DFT results

Compound & Symmetry & System & Functional & Result & experiment \\
\hline
Bi$_{3}$NaSe$_{5}$ & No. 12 & - & r2SCAN+rVV10 & formation energy -0.61 eV per atom & - \\
CuNi$_{6}$Ge & No. 225 & - & r²SCAN & density 9.31 g/cm³; energy above competing phases 35 meV/atom; cohesive energy 4.55 eV/atom; states at Fermi level 0.61 per eV per atom & - \\
Co$_{2}$ScP$_{2}$ & No. 139 & - & r²SCAN & net magnetic moment 0.00 μB per atom & - \\
columbite titania & - & - & r2SCAN+U & calculated band gap 3.15 eV & TiO2 (Pbcn): optical gap 3.18 eV (nanostructure, roughly, taken as an indirect gap, at an unstated temperature, by EELS and diffuse reflectance, on a nanocrystalline powder) \\
ordered In$_{0.4}$Ga$_{0.6}$Sb$_{0.6}$As$_{0.4}$ & No. 44 & - & G0W0 with spin-orbit coupling & calculated band gap 0.33 eV & - \\
ZnCu$_{16}$Gd$_{7}$O$_{32}$ & No. 1 & - & r2SCAN+U & bulk modulus 163 GPa & - \\
OsTeSe & No. 198 & - & r2SCAN+rVV10 & volume 19.8 Å³ per atom & - \\
Fe2Cr3O12 & P-1 & - & r2SCAN+U & formation energy -1.61 eV per atom & - \\
cubic nickel monoxide & - & - & r2SCAN+U & shear modulus 108 GPa; Young's modulus 277 GPa & shear modulus 84 GPa (298 K, fully dense), Young's modulus 220 GPa (298 K, fully dense) \\
Cs$_{2}$Hg$_{2}$I$_{4}$Br$_{2}$·H$_{2}$O & No. 7 & - & r2SCAN+rVV10 & calculated band gap 2.21 eV & - \\
Ga$_{5}$Ti$_{2}$Ge & No. 134 & - & r²SCAN & volume 15.4 Å³ per atom & - \\
Ga$_{4}$Y$_{5}$ & No. 62 & - & r²SCAN & volume 24.9 Å³ per atom & - \\
BaAg2SiO4 & I222 & (010) surface, slab: large & the study of adsorption in HSE06+D4 (starting from r2SCAN's structures) & adsorption energy of CO by HSE06+D4 -0.73 eV & - \\
WYN$_{3}$ & No. 15 & - & r²SCAN & formation energy -1.21 eV per atom & - \\
W$_{8}$Hf & No. 139 & - & r²SCAN & net magnetic moment 0.00 μB per atom & - \\
Tl11CuPa4F32 & Pm & - & PBE0 & calculated band gap 4.02 eV & - \\